First-principles data

With PBE0, we obtain for tetragonal lead titanate (P4mm) ((110)-plane biaxial strain: -2%) a calculated band gap of 3.84 eV. Calculations on AlGaIn₂O₆ (R3) ((0001)-plane biaxial strain: -1%) with PBE yield a calculated band gap of 2.05 eV. Calculations on CNa₄PbTe (R3m) with WC yield a calculated band gap of 0.60 eV. Calculations on GaInSeTe (P3m1) with LDA yield a calculated band gap of 0.00 eV. With LDA+SOC, we obtain for Al₂As₃Ga (P3m1) a calculated band gap of 0.87 eV. Measurements on Si (P63/mmc) find a band gap of 1.2 eV (4-layer polytype, optical transmission). Calculations on hexagonal diamond Si (P63/mmc) with PBEsol yield a calculated band gap of 0.34 eV. Experiment gives unstrained CdSe (P63mc) a band gap of 1.8 eV (0 K). Calculations on wurtzite cadmium selenide (P6₃mc) ((0001)-plane biaxial strain: +0.8%) with HSE06@PBE yield a calculated band gap of 1.44 eV. Calculations on Ge4SnSiN8 (R3m) (+1% biaxial strain in the (0001) plane) with revPBE yield a calculated band gap of 1.17 eV. Calculations on BaCaO₈W₂ (I4̄) (at 15 GPa) with BLYP yield a calculated band gap of 4.03 eV. With PBEsol, we obtain for BiLiPb (F4̄3m) a calculated band gap of 0.00 eV. Calculations on MoO₄W (P6̄m2) ((0001)-plane biaxial strain: -2%) with GW (G0W0@PBE) yield a calculated band gap of 1.59 eV. Calculations on AlO₃Y (P3m1) (at 4 GPa) with GW (G0W0@PBE) yield a calculated band gap of 4.69 eV.